First-principles data

## Hf<sub>3</sub>Si<sub>3</sub>N<sub>8</sub> (space group Pm), in the unit cell of Ge<sub>3</sub>Si<sub>3</sub>N<sub>8</sub>
LDA results
CBM effective mass: 0.75 m_e

## CdI2-type HfSe<sub>2</sub>, applied [11-20]–[0001] shear of +4.5%
GW (G0W0 from PBE) results
calculated electronic band gap: 0.88 eV
measured: unstrained HfSe2 (1T octahedral layered, P-3m1): band gap = 1.13 eV

## 1T-PtSe<sub>2</sub> (space group P-3m1)
optB88-vdW results
heat of formation: -0.37 eV/atom

## YScTa<sub>2</sub>O<sub>8</sub> (space group P2)
PBE results
remark: doubtful: it includes the strain energy of another functional's geometry
heat of formation: -3.19 eV/atom

## WSe<sub>2</sub> (space group P6<sub>3</sub>/mmc), in the unit cell of WS<sub>2</sub>
HSE06@PBE results
calculated smallest valence-to-conduction band gap at the same k-point: 1.865 eV
measured: WSe2 (P63/mmc): smallest direct gap = 1.69 eV (as the energy of the A exciton, extrapolated to 0 K, by reflectance contrast spectroscopy, on a flake 20 nm thick)

## ordered Ge<sub>0.5</sub>SiSn<sub>0.5</sub>C (space group Imm2)
PBEsol results
density of states within about 0.2 eV of the Fermi energy: 0.257 states/eV per atom

## HfPtS<sub>4</sub> (space group P2/m)
rev-vdW-DF2 results
CBM effective mass: 0.45 m_e

## CuAu-I ordered InGaAs2 (space group P-4m2)
PW91 results
lowest ω<sub>opt</sub>(Γ) (< 0 if imaginary): 56.81 cm-1